First-principles data

Mg₂CoSn (space group P6₃/mmc) | DFT (PBEsol) | lattice constant a 4.382 Å | lattice constant c 8.584 Å | density 5.263 g/cm³ | mean distance to the nearest neighbour 2.663 Å
CdZrF₆ (space group P3̄1c), biaxial ε∥ = -1.5%, (0001) plane | hybrid DFT (HSE06) | lattice constant a 5.506 Å | lattice constant c 10.28 Å | density 3.907 g/cm³ | mean distance to the nearest neighbour 2.042 Å | shortest distance from Cd to its first shell of neighbours 2.242 Å | longest distance from Cd to its first shell of neighbours 2.242 Å
NbCo₇ (space group Fm3̄m) | DFT (PBEsol) | lattice constant a 7.096 Å | density 9.396 g/cm³ | mean distance to the nearest neighbour 2.509 Å
In₂Ga₃As₂Bi₃ (space group Imm2), biaxial ε∥ = +1.5%, (001) plane | DFT (r2SCAN) | lattice constant a 4.470 Å | lattice constant b 4.481 Å | lattice constant c 30.91 Å | density 6.522 g/cm³ | mean distance to the nearest neighbour 2.682 Å | shortest distance from In to its first shell of neighbours 2.683 Å
K2NaSbO4 (space group I-4) | DFT (PBEsol) | lattice constant a 6.136 Å | lattice constant c 7.793 Å | density 3.248 g/cm³ | mean distance to the nearest neighbour 2.164 Å
Fe₃CoPdMn (space group P3m1), 5 GPa | DFT (r2SCAN) | lattice constant a 4.096 Å | lattice constant c 5.109 Å | density 8.677 g/cm³ | mean distance to the nearest neighbour 2.451 Å | shortest distance from Mn to its first shell of neighbours 2.516 Å | longest distance from Mn to its first shell of neighbours 3.023 Å
NbMn₂Ga (space group Fm3̄m), spin polarisation off | DFT (PBEsol) | lattice constant a 5.897 Å | density 8.828 g/cm³ | mean distance to the nearest neighbour 2.553 Å
Fe₅Pt₃ (space group I4̄m2) | DFT (PBEsol) | lattice constant a 3.712 Å | lattice constant c 15.03 Å | density 13.86 g/cm³ | mean distance to the nearest neighbour 2.593 Å | shortest distance from Pt to its first shell of neighbours 2.583 Å | longest distance from Pt to its first shell of neighbours 2.687 Å
LiRuS₃ (space group R3̄) | DFT (r2SCAN) | lattice constant a 6.261 Å | lattice constant c 15.27 Å | density 3.924 g/cm³ | mean distance to the nearest neighbour 2.365 Å
Mn₄Co₂GaSi (space group P4̄m2), biaxial ε∥ = +2.4%, (001) plane | DFT (PBEsol) (remark: doubtful) | lattice constant a 4.045 Å | lattice constant c 5.490 Å | density 8.048 g/cm³ | mean distance to the nearest neighbour 2.434 Å | shortest distance from Ga to its first shell of neighbours 2.463 Å | longest distance from Ga to its first shell of neighbours 2.466 Å
HZn₂PO₅ (space group P1̄) | DFT (r2SCAN) | lattice constant a 5.535 Å | lattice constant b 5.687 Å | lattice constant c 6.480 Å | density 4.152 g/cm³ | mean distance to the nearest neighbour 1.510 Å; vs experimental value: a = 5.554, b = 5.699, c = 6.473 Å (powder X-ray diffraction, on the paper's own axes), density = 4.12 g/cm³ (tarbuttite, single crystal)
Na₂LaSbTe₃S (space group Pm) | DFT (r2SCAN) | lattice constant a 7.799 Å | lattice constant b 4.384 Å | lattice constant c 7.878 Å | density 4.750 g/cm³ | mean distance to the nearest neighbour 2.934 Å | β of the conventional cell 110.5 °
C₁₀H₄F₃NO₂S (space group P2₁/c) | r2SCAN+D3(BJ) | lattice constant a 5.949 Å | lattice constant b 21.75 Å | lattice constant c 8.692 Å | density 1.876 g/cm³ | mean distance to the nearest neighbour 1.266 Å | β of the conventional cell 125.3 °; vs experimental value: a = 6.012 Å (single crystal, 120 K, single-crystal X-ray diffraction, on the paper's own axes)
delafossite CuScO₂ (space group R3̄m) | hybrid DFT (HSE06) | lattice constant a 3.223 Å | lattice constant c 17.05 Å | density 4.563 g/cm³ | mean distance to the nearest neighbour 1.903 Å; vs experimental value: a = 3.223, c = 17.071 Å (3-layer polytype, powder X-ray diffraction)
ordered Sn₀.₅Si₀.₅O₂ (space group F4̄3m) | hybrid DFT (HSE06) | lattice constant a 8.095 Å | density 2.639 g/cm³ | mean distance to the nearest neighbour 1.656 Å
Ti2CrCN2 (space group Fmm2) | DFT (r2SCAN) | lattice constant a 4.236 Å | lattice constant b 4.237 Å | lattice constant c 12.65 Å | density 5.493 g/cm³ | mean distance to the nearest neighbour 2.080 Å | shortest distance from Ti to its first shell of neighbours 2.078 Å